## MgPtIn (11-21) [P-62m, #189]
learned potential, on a structure that it relaxed and DFT didn't results
ΔE_ads of H* (MLFF energy, MLFF-optimised geometry): -0.16 eV
CH3 adsorption energy from relaxation with a machine-learned potential: 0.79 eV
ΔE_H* − ΔE_CH3* (ML potential, structure optimized with the same potential): -0.94 eV

## TaRhTe4 [Pmn21]
r2SCAN+rVV10 results
net magnetic moment μ: 0.00 μB per atom

## CuGaSe2 with Li impurities at 10^18.5 cm⁻³, obtained under growth conditions of T = 650 °C, anion share 1 and Cu share 1
VASP (PBEsol with hybrid band edges) results
remark: a lower limit
common logarithm of the solubility per cubic centimeter: 21.50

## In-doped Si (10^17.25 cm⁻³) grown at 1160 °C
HSE (25% exact exchange in Si, 33% in Ge) defect energies with mass action results
remark: an upper limit
log₁₀ of the charge carried by compensating defects in e per cm³: 12

## ZnNiSb2F16 [P-1]
r2SCAN+rVV10 results
ΔHf: -2.29 eV per atom

## Zn-doped (10^15.3 cm⁻³) GaSb alloyed with 20% GaAs and grown at 550 °C with an anion share of 0.42
Our DFT code (r2SCAN) results
log₁₀(p/cm⁻³): 17.07
acceptor level EA: 0.0130 eV
supersaturation of the dopant: -1.36 eV

## 10^19 cm⁻³ Na-doped SnS from growth at 700 °C and anion share 1
HSE (33% exact exchange) defect energies in mass action results
log₁₀(p/cm⁻³): 19.78
common logarithm of the solubility per cubic centimeter: 20.22
supersaturation of the dopant: -0.350 eV

## KPbBiF6 [Cmcm, #63]
DFT (r2SCAN) results
net magnetic moment μ: 0.00 μB per atom

## KSrBi2O6 [Pmn2_1, #31]
DFT (r2SCAN) results
density: 7.09 g/cc
formation energy ΔEcp relative to the most competing phases: 13 meV per atom
cohesion energy: 4.07 eV per atom
density of states at the Fermi level: 0.09 per eV per atom

## BaPtP [P-6m2, #187]
DFT (r2SCAN) results
density: 8.30 g/cc
formation energy ΔEcp relative to the most competing phases: 69 meV per atom
cohesion energy: 4.88 eV per atom
density of states at the Fermi level: 0.44 per eV per atom

## PtCu (110) [Pm-3m, #221]
DFT (r2SCAN) results
work function φ: 5.30 eV

## In2TeO6 [P42/mnm]
HSE06+D3 results
calculated bandgap energy: 2.75 eV

## Ba2ThC6 [C2/m]
r2SCAN+rVV10 results
calculated bandgap energy: 0.00 eV

## YBi2O4Cl [P4/mmm, #123]
DFT (r2SCAN) results
volume per atom: 16.8 A^3/atom
experiment: volume = 16.46 Å³/atom (diffraction)

## TlCuWSe4 [I-4]
r2SCAN+rVV10 results
density: 6.90 g/cc
cohesion energy: 4.06 eV per atom

## ThOs2Si2 [I4/mmm, #139]
DFT (r2SCAN) results
ΔHf: -0.83 eV per atom

## Ca2CuNiN2 [Pmmm, #47]
DFT (r2SCAN) results
volume per atom: 14.9 A^3/atom

## Au2Sb [P-3m1, #164]
DFT (r2SCAN) results
density: 12.95 g/cc
formation energy ΔEcp relative to the most competing phases: 47 meV per atom
cohesion energy: 3.11 eV per atom
density of states at the Fermi level: 0.39 per eV per atom

## tin(IV) oxide (0001) [P-3m1, #164]
rev-vdW-DF2 results
ionization potential: 8.44 eV
experiment: SnO2 (P42/mnm): ionisation energy = 7.9 eV (valence band maximum relative to vacuum)

## LaPd2Ge2 (103) [I4/mmm, #139]
PET-MAD results
energy of the H2 dissociation transition state, optimised and evaluated with a machine-learned interatomic potential: 0.17 eV
machine learning force field (MLFF) energy of nondissociative H2 adsorption at MLFF-relaxed geometries: -0.07 eV
dissociative adsorption energy of H2 with fragments on neighboring sites, relaxed and evaluated with a machine-learned potential: -0.10 eV

## ordered Ba0.2Ca0.8Te [R-3m, #166]
r2SCAN+rVV10 results
ΔHf: -1.95 eV per atom

## LiNb3O3 [Pm-3m]
DFT (r2SCAN) results
density: 7.03 g/cc
formation energy ΔEcp relative to the most competing phases: 199 meV per atom
cohesion energy: 6.12 eV per atom
density of states at the Fermi level: 0.55 per eV per atom

## zirconium monosulfide [P4/nmm, #129]
r2SCAN, for its lowest face results
surface energy γ: 0.35 J/m^2
WF: 3.35 eV

## KCdP [P4/nmm, #129]
DFT (r2SCAN) results
volume per atom: 25.8 A^3/atom